monoclinic SiAs (C2/m): calculated and measured properties

Density
- measured: 3.76 g/cm³
- calculated, r2SCAN+D3(BJ): 3.776 g/cm³
- calculated, r2SCAN+rVV10: 3.74 g/cm³
- calculated, HSE06+D3: 4.04 g/cm³
- calculated, optB86b-vdW: 3.76 g/cm³
- calculated, r²SCAN: 3.54 g/cm³

Band gap
- measured: 1.45 eV (powder, diffuse reflectance)
- calculated, LDA: 0.56 eV
- calculated, HSE06+D3(BJ): 1.19 eV
- calculated, SCAN+rVV10: 1.15 eV
- calculated, r2SCAN+D3(BJ)+SOC: 1.17 eV
- calculated, r2SCAN+rVV10: 1.16 eV
- calculated, HSE: 1.53 eV
- calculated, r2SCAN+D3(BJ): 1.17 eV
- calculated, DD-PBE0: 1.41 eV
- calculated, GW (G₀W₀@r2SCAN): 1.76 eV
- calculated, optB86b-vdW: 0.90 eV
- calculated, r²SCAN: 1.47 eV
- calculated, HSE06+D3: 1.17 eV
- calculated, rev-vdW-DF2: 0.89 eV
- calculated, rVV10: 0.81 eV